First-principles data

* SbTaTi in P4/nmm, No. 129, lattice fixed to that of HfTiSb: PBEsol ρλ product along [001] 28.38 10⁻¹⁶ Ω m²
* Heusler TiCo2Sn in Fm-3m: MS2 net magnetic moment μ 0.50 μB per atom; vs observed: saturation moment per atom = 0.4875 μB (L2_1 full Heusler)
* AgGaPt2 in I4/mmm, No. 139, lattice fixed to that of MgPt2Ga: PBEsol DOS near EF (about ±0.2 eV) 0.258 states/eV per atom, average vF 9.744 10⁵ m/s, intraband plasma frequency ωp (isotropic average) 7.015 eV, ħω_p,ab 6.205 eV, free-carrier plasma energy in the c direction 8.403 eV, ⟨ρλ⟩ (orientational average) 10.67 10⁻¹⁶ Ω m²
* BaPtSiSn2 in I4mm, No. 107: LDA+U DOS near EF (about ±0.2 eV) 0.298 states/eV per atom
* Ba4SbAs3O14 in C2/m: r2SCAN orientationally averaged effective hole mass (harmonic average) 1.533 m₀, highest Γ-point phonon frequency of the simulation cell 773.5 cm^-1
* BiCuOTe in P4/nmm, No. 129, +1.5% strain along [100], no Poisson relaxation: rev-vdW-DF2 DOS near EF (about ±0.2 eV) 0.119 states/eV per atom
* As3Ga2In4P3 in P3m1, No. 156, at p = 2 GPa: evGW0@r2SCAN calculated E_gap 1.01 eV
* ClI2KSn in P2_1/m, No. 11: r2SCAN+rVV10 lowest q = 0 optical phonon frequency ν_opt (minus sign if imaginary) 22.18 cm^-1
* AgAsBa in P-6m2, No. 187: optB88-vdW calculated E_gap 0.00 eV
* InGa4Sb5 in I-4m2: SevenNet-l3i5 (machine-learned potential) stiffness matrix element C44 19.14 GPa, polycrystalline Poisson's ratio ν (Hill average) 0.244, calculated Vickers hardness (empirical relation) 2.415 GPa, longitudinal wave velocity of the polycrystalline aggregate 2.965 km/s, shear sound speed (polycrystalline) 1.725 km/s, θD from elastic constants 181.4 K
* MoNiTi2 in Cmmm, No. 65: HISS atomic volume 14.5 Å³ per atom
* Cd3ZnTe4 in Amm2, -3% uniaxial strain along [100]: HSE06 cell parameter a 4.424 Å, length of lattice vector b 9.142 Å, lattice parameter c 13.17 Å, crystallographic density Dx 5.693 g/cc, mean distance to the closest neighbouring atom 2.748 Å, shortest Te nearest-neighbour distance 2.692 Å
* NbTaTi in Imma, No. 74, lattice fixed to that of TaNbMn: PBEsol+SOC DOS near EF (about ±0.2 eV) 1.212 states/eV per atom
* Cu2GeSSeTe in P2_1, No. 4, lattice fixed to that of Cu2SnSTeSe: PBEsol lowest q = 0 optical phonon frequency ν_opt (minus sign if imaginary) 49.51 cm^-1
* BiCuSe2 in R3m, No. 160: r2SCAN+SOC formation energy per atom -0.17 eV/atom; vs observed: BiCuSe2 (phase not stated): formation enthalpy = -105.9 kJ/mol (298 K, EMF)
* PtSi2 in Pnnm, No. 58: LDA atomic volume 15.6 Å³ per atom
* BrF2Na3 in P-3m1, No. 164: PET-MAD-S 1.6 (machine-learned potential) atomic volume 16.4 Å³ per atom
* ordered In0.25Al0.75As in Pm, No. 6: PBEsol average distance from the As site to its 4 nearest neighbors 2.504 Å
* Ag3In2Sr in P6/mmm, No. 191: HSEsol DOS near EF (about ±0.2 eV) 0.425 states/eV per atom
* RaPdF6 in R-3m: PET-MAD-S 1.6 (machine-learned potential) (remark: without LO-TO splitting) top zone-centre optical mode 508 cm^-1
* L12 Ir3Nb, uniaxial strain ε = +3% along [110]: HSE06 atomic volume 14.9 Å³ per atom; vs observed: unstrained Ir3Nb (Pm-3m): volume = 14.75 Å³/atom (diffraction)
* Ca5MgS6 in C2/m: PBEsol formation energy per atom -2.08 eV/atom
* TaNb5C3 in Cm: LAK (remark: doubtful: it includes the strain energy of another functional's geometry) excess enthalpy over a mechanical mixture of P-31m Nb2C and P-31m Ta2C -0.620 meV per atom
* CsS2Sb in R3m, No. 160: MACE-MPA-0 (machine-learned potential) formation energy per atom -0.63 eV/atom
* Ga in R-3m: PBEsol atomic volume 22.0 Å³ per atom; vs observed: Ga (Cmcm): volume = 18.63 Å³/atom (220 K, diffraction)
* CdMg2Se4Zn in R3m, No. 160: r2SCAN calculated minimum vertical band gap 1.852 eV
* MgYCu4 in F-43m: HSE12s lowest q = 0 optical phonon frequency ν_opt (minus sign if imaginary) 112.3 cm^-1
* Ga2InN4Sc in I-4, No. 82: r2SCAN crystallographic density Dx 5.641 g/cc, mean distance to the closest neighbouring atom 2.002 Å, cell parameter a 4.752 Å, lattice parameter c 9.262 Å, average distance from the Sc site to its 4 nearest neighbors 2.094 Å
* As4GeMg2Si in I-42m, No. 121: PET-MAD-S 1.6 (machine-learned potential) (remark: without LO-TO splitting) top zone-centre optical mode 390 cm^-1
* Na2BaSrAs2 in P-4m2: r2SCAN+D3(BJ) orientationally averaged effective hole mass (harmonic average) 1.141 m₀
* P2SiTi in Pm, No. 6: HSE06 calculated E_gap 0.00 eV
* Sc6As2PS3 in C2/m: PBEsol DOS near EF (about ±0.4 eV) 0.383 states/eV per atom